According to DFT-HSE06, TiCo2NiSi5 (space group P3m1) has a density of states within about 0.2 eV of the Fermi level of 0.265 states/eV per atom.

At the DFT (LDA) level, CaSnC2O6 (space group No. 148) shows a lowest optical phonon at the zone centre (negative if imaginary) of -38.53 cm⁻¹.

At the RPA@r2SCAN level, BaCaSc4O8 (space group No. 216) shows a formation energy of -3.6 eV/atom.

According to DFT-r2SCAN, HfPdMnGa (space group No. 216) has a bulk modulus of 176 GPa.

According to DFT-r2SCAN, In6Al2N3As5 (space group No. 160) has a volume of 22 Å³/atom.

According to DFT-PBEsol, FeCo3Ni3 (space group No. 176) (-2.4% biaxial strain in the (0001) plane) has a lattice constant a of 6.357 Å, a lattice constant c of 4.040 Å, a density of 9.601 g/cm³, a mean distance to the nearest neighbour of 2.384 Å, a shortest distance from Co to its first shell of neighbours of 2.371 Å and a longest distance from Co to its first shell of neighbours of 2.458 Å.

At the SevenNet-0 (machine-learned potential) level, SrAs4O6Br2 (space group No. 139) (remark: doubtful: it includes the strain energy of another functional's geometry) shows a formation energy of -1.1 eV/atom.

At the DFT (LDA) level, PuAl3 (space group Pm-3m) shows a formation energy of -0.4 eV/atom. Experiment gives PuAl3 (9-layer polytype, R-3m) a formation enthalpy of -180.7 kJ/mol (solution calorimetry).